Computed values

According to DFT-PBEsol, Ti2Ni3 intermetallic (C2/m, No. 12) has an incompressibility of 182 GPa.

At the DFT-PBEsol level, In2Ga4NP4As (P1, No. 1) (remark: doubtful: the gap is so narrow that the bands may be inverted) shows a reciprocal of the direction-averaged inverse hole effective mass of 0.130 m0.

According to PET-OMat-S (machine-learned potential), high-pressure clinoenstatite (magnesium metasilicate) (C2/c, No. 15) (-2.25% (001) biaxial strain, out-of-plane dimension fixed) (remark: without LO-TO splitting) has a maximum zone-center phonon frequency (no LO-TO splitting) of 1060 cm⁻¹. In experiments on unstrained MgSiO3 (R-3), the highest zone-centre phonon is 802 cm⁻¹ (powder, 293 K, Raman spectroscopy).

According to DFT-HSE06, YScGa2N4 (P4mm) has a calculated energy band gap of 1.52 eV.